Computed values

[PBE+D3(BJ)] indium gallium aluminum antimonide In2GaAlSb4 in P-4m2, +2% [001] uniaxial strain: average volume per atom = 31.9 Å3/atom
[PET-OMat-S (machine-learned potential)] Sn3Ge4Se7 in C2/m: average volume per atom = 25.0 Å3/atom
[GGA-PBE] gallium aluminum oxide GaAlO3 in R-3, +2.4% [0001] uniaxial strain: average volume per atom = 9.6 Å3/atom
[GGA-PBEsol] zinc-blende GaSb in F-43m: average volume per atom = 28.5 Å3/atom
[PET-OMAD-S (machine-learned potential)] alpha-pentatantalum trisilicide: average volume per atom = 15.6 Å3/atom; vs observed: volume 15.44 Å³/atom (diffraction)
[PET-MAD-S 1.6 (machine-learned potential)] rock-salt ScN in Fm-3m: average volume per atom = 11.2 Å3/atom; vs observed: volume 10.94 Å³/atom (diffraction)
[MACE-MPA-0 (machine-learned potential)] orthorhombic lanthanum lutetium oxide, under biaxial strain of -0.8% in the (010) plane: average volume per atom = 14.5 Å3/atom
[r²SCAN] ordered Mo0.5W0.5S2 in P2_1/c, under 5 GPa pressure (remark: doubtful): average volume per atom = 17.1 Å3/atom
[EAM (force field)] FePtPdNi in Pmmm, -1.5% biaxial strain in the (010) plane: average volume per atom = 12.7 Å3/atom
[GFN1-xTB (tight binding)] 2H-indium(III) arsenide, under biaxial strain of -3% in the (0001) plane: average volume per atom = 27.1 Å3/atom; vs observed: unstrained InAs (F-43m): volume 27.79 Å³/atom (diffraction)
[RPBE] titanium vanadium oxide Ti3VO8 in P-4m2, under 7.5 GPa pressure: average volume per atom = 11.2 Å3/atom
[DFT-LDA] ordered Hf0.25Ti0.75O2 in C222, +2.25% [100] uniaxial strain: average volume per atom = 11.7 Å3/atom
[PET-OMat-S (machine-learned potential)] W-Co-Pt compound W5Co3Pt2 in P4/mmm: average volume per atom = 14.1 Å3/atom
[PET-OMat-S+D3(BJ) (machine-learned potential)] TiVO3 in R3c: average volume per atom = 10.7 Å3/atom
[GGA-PBE] Cr-Pt-Pd-Ni compound CrPtPdNi in Cmmm: average volume per atom = 13.8 Å3/atom
[PET-OMat-S (machine-learned potential)] Li2AuBi in Fm-3m: average volume per atom = 18.7 Å3/atom; vs observed: Li2AuBi (F-43m): volume 18.38 Å³/atom (diffraction)
[r²SCAN] niobium mononitride in Fm-3m, under 10 GPa pressure: average volume per atom = 10.7 Å3/atom; vs observed: NbN (Fm-3m) at ambient pressure: volume 10.52 Å³/atom (diffraction)
[SevenNet-l3i5 (machine-learned potential)] Au-Ag-Sn compound Au2AgSn in P-6m2, under biaxial strain of -0.8% in the (0001) plane: average volume per atom = 22.5 Å3/atom
[PBE+U] half-Heusler GdNiSb: average volume per atom = 22.0 Å3/atom
[PET-OMat-S (machine-learned potential)] Nb-Ga-Bi compound NbGaBi in Cc: average volume per atom = 22.1 Å3/atom
[GGA-PBEsol] Ti3Mo3C2N4 in P-3m1: average volume per atom = 9.9 Å3/atom
[GGA-PBEsol] ordered In0.5Ga0.5Te in I4/mcm: average volume per atom = 28.5 Å3/atom
[MACE-MPA-0 (machine-learned potential)] bcc iron, under 2 GPa pressure: average volume per atom = 11.8 Å3/atom; vs observed: Fe (Im-3m) at ambient pressure: volume 11.73 Å³/atom (diffraction)
[GGA-PBE] cadmium zinc tin oxide CdZnSnO4 in Pmma, under biaxial strain of -1.6% in the (001) plane: average volume per atom = 13.2 Å3/atom
[PBE+U] yttrium chromium zinc oxide YCr3ZnO8 in P3m1: average volume per atom = 12.0 Å3/atom
[r²SCAN+D3(BJ)] dhcp aluminum: average volume per atom = 15.6 Å3/atom; vs observed: Al (Fm-3m): volume 16.41 Å³/atom (diffraction)
[EAM (force field)] Fe-Co compound FeCo9 in Amm2, under 3 GPa pressure: average volume per atom = 11.0 Å3/atom
[r²SCAN] cubic germanium monotelluride in Fm-3m: average volume per atom = 26.4 Å3/atom; vs observed: volume 26.81 Å³/atom (diffraction)
[PET-MAD-S 1.6 (machine-learned potential)] ordered Ga0.5Al0.5Sb in P3m1: average volume per atom = 29.2 Å3/atom
[PET-OMAD-S (machine-learned potential)] Zr6CN3 in R3, +2.25% uniaxial strain along [0001]: average volume per atom = 14.5 Å3/atom
[GGA-PBE] trigonal barium disilicide in P-3m1: average volume per atom = 25.5 Å3/atom; vs observed: volume 25.20 Å³/atom (diffraction)
[GGA-PBEsol] SnHfO4 in Pmn21: average volume per atom = 12.3 Å3/atom